First-principles data

[HSE03] Mn3B4 in Immm: N(E) within ~0.2 eV of EF = 0.212 states/eV per atom, spin polarization near EF = 1.02 %, largest single-site spin moment (m_max) = 2.824 Bohr magnetons [lab value: ordered moment 2.92 μB (for Mn, the larger of two Mn sites' saturated moments, by neutron diffraction)]
[HSE06] CoNi in R-3m (remark: doubtful: the run may have ended in a false, metastable or unconverged electronic or spin state): N(E) within ~0.2 eV of EF = 0.470 states/eV per atom, spin polarization near EF = -56.88 %, largest single-site spin moment (m_max) = 2.115 Bohr magnetons [lab value: CoNi (alloy, Fm-3m): ordered moment 1.8 μB (for Co, neutron diffuse scattering)]
[HSE12] Pd2Au2Bi, (100)-oriented slab, about 14 Å thick, orientation given in the ordered crystal's axes, with platinum in place of the outermost gold (remark: doubtful: the cells may differ in a second way, such as a distortion that only some of them made, so their differences needn't come from the stated change): N(E) within ~0.2 eV of EF = 0.340 states/eV per atom
[LDA] SrIn2Bi in Pmmn: N(E) within ~0.2 eV of EF = 0.349 states/eV per atom
[LDA] L12-ordered AgCu3, (111) slab, t_film = 6.4 Å (remark: doubtful: the k-mesh, or the interpolation on it, may be too coarse): N(E) within ~0.2 eV of EF = 0.571 states/eV per atom
[N12] HfPd2Ag in P4/mmm, (110) slab, t_film = 7.2 Å (remark: doubtful): N(E) within ~0.2 eV of EF = 0.434 states/eV per atom
[HSE06] Pd5Ag4Zn in P4/mmm, (110) slab, t_film = 8.0 Å (remark: doubtful): N(E) within ~0.2 eV of EF = 0.269 states/eV per atom
[r²SCAN] CaAuAl2 in Cmcm, (001) slab, t_film = 10.5 Å: N(E) within ~0.2 eV of EF = 0.480 states/eV per atom
[r²SCAN+D3(BJ)] Y4Zn3Al in R-3m: N(E) within ~0.2 eV of EF = 0.748 states/eV per atom
[SOGGA] YScGe2 in Pmc2_1, (010) slab, t_film = 11.1 Å: N(E) within ~0.2 eV of EF = 0.750 states/eV per atom
[HSEsol] Y3CBi in P63/mmc: N(E) within ~0.2 eV of EF = 0.853 states/eV per atom
[r²SCAN] CuInGa3 in P2_1/m: N(E) within ~0.2 eV of EF = 0.312 states/eV per atom
[HSE06] MnNi5 in P-62m, (10-10) slab, t_film = 11.1 Å: N(E) within ~0.2 eV of EF = 0.230 states/eV per atom, spin polarization near EF = -20.48 %, largest single-site spin moment (m_max) = 3.987 Bohr magnetons
[WC] CaLaS2, (110)-oriented slab, around 12 Å thick, {100} surface in the parent cubic setting, substitutional Mg on the outermost Ca sites: N(E) within ~0.2 eV of EF = 0.387 states/eV per atom
[PBEsol] AuCu3Sn2Bi2 in P3m1, (11-20) surface, 4.3 Å film (remark: doubtful): N(E) within ~0.2 eV of EF = 0.386 states/eV per atom
[LDA] YRhGa in Pnma, (010) slab, t_film = 4.3 Å (remark: doubtful): N(E) within ~0.2 eV of EF = 0.848 states/eV per atom
[optB86b-vdW] SrPdSb in P-6m2: N(E) within ~0.2 eV of EF = 0.536 states/eV per atom, Fermi velocity averaged over the Fermi surface = 5.696 10⁵ m/s
[BEEF-vdW] MoNi4 in I4/m: N(E) within ~0.2 eV of EF = 1.030 states/eV per atom
[PBEsol] RuCo2Al3 in P4/mmm: N(E) within ~0.2 eV of EF = 0.427 states/eV per atom
[r²SCAN+D3(BJ)-ATM] AgZn4 in I4/m, (110) slab, t_film = 8.7 Å (remark: doubtful): N(E) within ~0.2 eV of EF = 0.263 states/eV per atom
[HSE06] CaAuGa, (100)-oriented slab, ~8 Å thick, indexed on the ordered crystal's axes: N(E) within ~0.2 eV of EF = 0.482 states/eV per atom
[LDA] Ti8N3O2 in C2/m, (110) slab, t_film = 15.1 Å: N(E) within ~0.2 eV of EF = 0.763 states/eV per atom
[HSE06] LaPdGa2Si in Imm2: N(E) within ~0.2 eV of EF = 0.205 states/eV per atom
[PBEsol+SOC] UAl3 in Pm-3m, (111) surface, 9.7 Å film (remark: not the ground state; doubtful): N(E) within ~0.2 eV of EF = 1.774 states/eV per atom, largest single-site spin moment (m_max) = 1.762 Bohr magnetons, maximum absolute local orbital moment = 2.266 Bohr magnetons
[PBEsol] Y2CoSi2 in C2/m, (010) slab, t_film = 4.1 Å: N(E) within ~0.2 eV of EF = 0.861 states/eV per atom, spin polarization near EF = 13.78 %, largest single-site spin moment (m_max) = 0.059 Bohr magnetons
[r²SCAN+SOC] Ti4TaRu5 in P4/mmm, (110) slab, t_film = 8.7 Å: N(E) within ~0.2 eV of EF = 0.666 states/eV per atom
[EV93] Nb6WRh in I4/mmm, (100) surface, 11.4 Å film: N(E) within ~0.2 eV of EF = 1.024 states/eV per atom
[r²SCAN] Sr3Al2Ge2, (010) film, about 7 Å thick, with Ga for the outermost Al: N(E) within ~0.2 eV of EF = 0.564 states/eV per atom
[r²SCAN] Au2SiTe4 in I-42m, (101) slab, t_film = 15.6 Å: N(E) within ~0.2 eV of EF = 0.588 states/eV per atom
[TM] Zr4InSiC2 in P-6m2, (11-20) slab, t_film = 8.3 Å: N(E) within ~0.2 eV of EF = 0.683 states/eV per atom
[PBEsol] Fe2RhAu, (100)-oriented slab, ~8 Å thick ({110} of the parent tetragonal lattice), outermost Au replaced by Ag: N(E) within ~0.2 eV of EF = 0.989 states/eV per atom, spin polarization near EF = -52.09 %, largest single-site spin moment (m_max) = 3.022 Bohr magnetons
[PBEsol] BaRhIn2 in Cmcm, (001) slab, t_film = 8.0 Å: N(E) within ~0.2 eV of EF = 0.614 states/eV per atom